Calculated properties

PET-MAD-S 1.6+D3(BJ) (machine-learned potential) run on wurtzite gallium nitride [P63mc, No. 186] finished: volume = 11.3 Å³ per atom [experiment: volume 11.52 Å³/atom (diffraction)]
DFT (PBE) run on La2VGe6 [C2/m] finished: volume = 21.6 Å³ per atom
DFT (PBEsol) run on tetragonal yttrium scandium gallium nitride YSc4GaN6 [P4mm, No. 99], -1% [001] uniaxial strain finished: volume = 11.5 Å³ per atom
DFT (PBEsol) run on hexagonal magnesium zinc oxide Mg2ZnO3 [P-6m2, No. 187] finished: volume = 11.3 Å³ per atom
DFT (PBE) run on TaNb3N4 [Pmmm] finished: volume = 10.8 Å³ per atom
DFT (PBE) run on cubic calcium copper platinum oxide CaCu3Pt4O12 [Im-3, No. 204] finished: volume = 11.0 Å³ per atom [experiment: volume 10.50 Å³/atom (diffraction)]
DFT (PBEsol) run on CoNi6Cu [P4/mmm], +0.8% uniaxial strain along [001] finished: volume = 10.5 Å³ per atom
DFT (r2SCAN) run on NaFeSn2O6 [C2/c], -1.6% biaxial strain in the (001) plane (remark: not the ground state) finished: volume = 13.7 Å³ per atom
DFT (r2SCAN) run on BAlSb2 [P3m1] finished: volume = 23.6 Å³ per atom
DFT (PBE) run on rhombohedral AlLaO3 finished: volume = 11.2 Å³ per atom [experiment: volume 11.05 Å³/atom (diffraction)]
GFN1-xTB (tight binding) run on monoclinic ordered GaP0.375As0.625 [P2, No. 3], -0.75% [100] uniaxial strain finished: volume = 23.3 Å³ per atom
DFT (PBEsol) run on InGa3O6 [Cm], at 12 GPa finished: volume = 10.2 Å³ per atom
DFT (PBEsol) run on monoclinic tantalum vanadium hydride TaVH [Cm, No. 8], +0.5% (001) biaxial strain finished: volume = 11.1 Å³ per atom
DFT (PBEsol) run on tetragonal titanium nickel arsenide TiNi4As2 [P42/mnm, No. 136], -1.5% [110] uniaxial strain finished: volume = 12.4 Å³ per atom
DFT (PBEsol) run on trigonal TiMoCN [P3m1, No. 156], +0.5% [0001] uniaxial strain finished: volume = 10.1 Å³ per atom
vdW-DF-cx run on cubic manganese aluminum [Pm-3m, No. 221] finished: volume = 12.4 Å³ per atom